First-principles data

Crystal  Space group  System  Functional  Volume [Å³/atom]  measured
NbRuC  P3m1  -  r2SCAN  12.9  -
Zr8CuAgGa2  #89  -  SG4  19.6  -
Pd3PtAl8  #221  -  EAM (force field)  18.2  -
CsNa2As  #160  -  r2SCAN  37.1  -
In4NAs2Sb  #156  -  PBEsol  26.2  -
Ba2AgCuSb2  #187  -  MACE-MPA-0 (machine-learned potential)  30.6  -
TaRuIrCu  #47  -  SCAN+rVV10  13.8  -
TaZr2Se6  #164  -  rVV10  24.9  -
TiAlNb2O8  #21  -  HSE06  11.7  -
RbKCsRhH6  #156  -  rev-vdW-DF2  22.6  -
iridium disulfide (IrS2)  #136  -  HSE06  17.3  IrS2 (Pnma): volume 16.54 Å³/atom (diffraction)
TiSnPtS6  #146  P = 6 GPa  SCAN+rVV10  18.4  -
Ga5P4Sb  Imm2  -0.5% biaxial strain in the (100) plane  PBEsol  21.4  -
Rh3AsP  #24  (100) biaxial strain, ε = +1.6%  PET-OMat-S (machine-learned potential)  15.1  -
YSc2S3  #164  -  TM  18.6  -
BaCu3O4  #65  -  MACE-MPA-0 (machine-learned potential)  15.6  volume 14.97 Å³/atom (diffraction)
In4GaAsSb4  #44  -  LDA  31.2  -
Sn2Zn2S2TeSe  #6  -  r2SCAN+rVV10  26.2  -
Ca2PdRh  Fm-3m  -  PBEsol  19.8  -
Pb4SSeTe2  #160  -  PBEsol  30.1  -
SrAg5Zn  #119  -  PBEsol  19.1  -
SrCaZr2O6  #26  -  rigid-ion Morse (force field)  13.5  -
VRuRhPt  Pmmm  -  LDA  13.3  -
LuNi2B2C  I4/mmm  +1% uniaxial strain along [001]  SCAN+rVV10  10.3  -